{"compound": "trigonal Al6P2AsSb3", "space_group": "P3m1, trigonal", "system": "on the lattice of Ga6P2AsSb3", "method": "r2SCAN", "lowest optical-branch frequency at the BZ center (negative for an imaginary mode) [cm⁻¹]": 38.75}
{"compound": "anti-ReO3 tricopper nitride", "experimental value": "volume 13.87 Å³/atom (diffraction)", "method": "OFR2", "cell volume per atom [Å3/atom]": 13.5}
{"compound": "monoclinic BaAg2TiF8", "space_group": "P2/m, monoclinic", "system": "-1.5% biaxial strain in the (100) plane", "method": "r2SCAN", "E_strained − E_unstrained [meV per atom]": 2.050, "mean biaxial stress (tension positive) [GPa]": -1.418}
{"compound": "tetragonal TiHg", "space_group": "P4/nmm, tetragonal", "method": "rMS-RPBEl", "remark": "doubtful", "near-Fermi-level density of states (DOS, window half-width ≈ 0.2 eV) [states/eV per atom]": 0.940, "average band velocity magnitude at E_F [10⁵ m/s]": 2.997}
{"compound": "triclinic CsAlC2S3O3", "space_group": "P1, triclinic", "method": "r2SCAN", "remark": "doubtful: the cell and its end members may not have kept one structure", "mixing enthalpy with respect to R-3 CsAlC2O6 and R-3 CsAlC2S6 [meV per atom]": 59.86}
{"compound": "MgO", "space_group": "Fm-3m", "system": "+1.5% uniaxial strain along [111]", "method": "rSCAN", "E_strained − E_unstrained [meV per atom]": 2.264, "uniaxial stress (+ tensile, − compressive) [GPa]": 5.329}
{"compound": "AuTlBr4", "space_group": "C2/m", "method": "rVV10", "CBM effective mass [m0]": 0.61}
{"compound": "CsCuF5", "space_group": "Immm", "method": "r2SCAN", "Debye temperature Θ_D from the average sound velocity [K]": 248.8}
{"compound": "Lu2Ti2O7", "space_group": "C2/m", "system": "+3% uniaxial strain along [001], other dimensions held", "method": "HSE06", "mean nearest-neighbor separation [Å]": 1.902, "distance from lutetium to the closest atom in its first coordination shell [Å]": 2.186, "first-shell Lu bond distance (max.) [Å]": 2.283}
{"compound": "luzonite Cu3AsS4", "system": "+1% uniaxial strain along [100]", "experimental value": "unstrained Cu3AsS4 (Pmn21): volume 18.37 Å³/atom (diffraction)", "method": "HSE03", "cell volume per atom [Å3/atom]": 18.5}
{"compound": "Mo6SnGe", "space_group": "Pm-3", "method": "LDA", "longitudinal sound speed in the polycrystalline material [km s⁻¹]": 6.293, "transverse elastic wave velocity in the polycrystal [km s⁻¹]": 3.398, "Debye temperature Θ_D from the average sound velocity [K]": 456.1}
{"compound": "trigonal Sn3SSe5", "space_group": "P3m1, trigonal", "experimental value": "Sn3SSe5 (alloy, P-3m1): optical gap 1.41 eV (300 K, piezoreflectance)", "method": "HSE06", "theoretical VBM–CBM gap [eV]": 0.97}
{"compound": "Pb3GeSi6", "space_group": "R3m", "method": "HISS", "near-Fermi-level density of states (DOS, window half-width ≈ 0.2 eV) [states/eV per atom]": 0.038}
{"compound": "hexagonal Sc2CSe", "space_group": "P63/mmc, hexagonal", "method": "HSE06", "remark": "without LO-TO splitting", "top zone-centre optical mode [cm⁻¹]": 613}
{"compound": "tetragonal Ba2Sn", "space_group": "I4/mmm, tetragonal", "method": "HSE06", "remark": "doubtful: it relaxed to a cell whose proportions differ from the given one's by over 8%", "lowest optical-branch frequency at the BZ center (negative for an imaginary mode) [cm⁻¹]": 56.19}
{"compound": "monoclinic HgZn2CdSSe3", "space_group": "Cm, monoclinic", "system": "-1.5% biaxial strain in the (001) plane", "method": "HSE06", "first-shell Zn bond distance (max.) [Å]": 2.482, "strain perpendicular to the (001) plane [%]": 1.622}
{"compound": "tetragonal YTiWIr2", "space_group": "I-4m2, tetragonal", "method": "MS-B86bl", "ΔH_f [eV/atom]": -0.58}
{"compound": "tetragonal ZrRuCoP2", "space_group": "I-4m2, tetragonal", "method": "r2SCAN+rVV10", "near-Fermi-level density of states (DOS, window half-width ≈ 0.2 eV) [states/eV per atom]": 0.394}
{"compound": "tetragonal Al3P2As", "space_group": "P-4m2, tetragonal", "method": "AM05", "remark": "doubtful: it includes the strain energy of another functional's geometry", "ΔH_f [eV/atom]": -0.48}
{"compound": "Ruddlesden–Popper Sr3Ti2O7", "space_group": "I4/mmm", "experimental value": "static permittivity 57.9 (ceramic, at 2.5 GHz)", "method": "r2SCAN+D3(BJ)-ATM", "static relative permittivity": 103.5}
{"compound": "orthorhombic SrS3 (strontium trisulfide)", "space_group": "Aea2, orthorhombic", "method": "PBEsol", "remark": "doubtful", "static relative permittivity": 12.6}
{"compound": "Ti4IrAu", "space_group": "P4/mmm", "method": "PBEsol", "C33 [GPa]": 187.1, "C44 [GPa]": 107.2, "direction-averaged Drude plasma frequency [eV]": 3.440, "in-plane Drude plasma frequency [eV]": 3.747, "unscreened plasma frequency along c [eV]": 2.724, "directionally averaged resistivity–mean free path product [10⁻¹⁶ Ω m²]": 16.27}
{"compound": "hexagonal RbAlSi", "space_group": "P63/mmc, hexagonal", "method": "PBEsol+SOC", "remark": "doubtful: the gap is so narrow that the bands may be inverted", "orientationally averaged effective hole mass (harmonic average) [m0]": 0.251}
{"compound": "monoclinic Pb7Sn3", "space_group": "C2/m, monoclinic", "system": "+2% biaxial strain in the (001) plane, other dimensions held", "method": "PBEsol", "lowest optical-branch frequency at the BZ center (negative for an imaginary mode) [cm⁻¹]": 22.63}
{"compound": "monoclinic ordered Cd0.5Hg0.5Se", "space_group": "Cm, monoclinic", "method": "LDA (VWN)", "theoretical VBM–CBM gap [eV]": 0.00}
{"compound": "NbRh2Pd", "space_group": "P4/mmm", "method": "HSE06", "remark": "without LO-TO splitting", "top zone-centre optical mode [cm⁻¹]": 226}
{"compound": "Cs2TaOBrCl4", "space_group": "I4mm", "method": "PBEsol", "direction-averaged optical dielectric constant": 3.012, "long-wavelength index of refraction (isotropic average)": 1.736, "signed birefringence (n_ε − n_ω)": -0.043}
{"compound": "trigonal Ta2WSiC4", "space_group": "P3m1, trigonal", "method": "LDA", "remark": "doubtful: it includes the strain energy of another functional's geometry", "ΔH_f [eV/atom]": 0.20}
{"compound": "orthorhombic Pt2PdAl", "space_group": "Fmmm, orthorhombic", "method": "r2SCAN", "near-Fermi-level density of states (DOS, window half-width ≈ 0.4 eV) [states/eV per atom]": 0.521}
{"compound": "hexagonal SrAgSn", "space_group": "P63/mmc, hexagonal", "method": "optB86b-vdW", "ΔH_f [eV/atom]": -0.51}
{"compound": "Ti4ZrN4", "space_group": "I4/m", "method": "LDA", "near-Fermi-level density of states (DOS, window half-width ≈ 0.2 eV) [states/eV per atom]": 0.485}
{"compound": "orthorhombic PbSnSeS", "space_group": "Pmm2, orthorhombic", "system": "+3% biaxial strain in the (100) plane, other dimensions held", "method": "AM05", "E_strained − E_unstrained [meV per atom]": 14.12, "mean biaxial stress (tension positive) [GPa]": 2.671}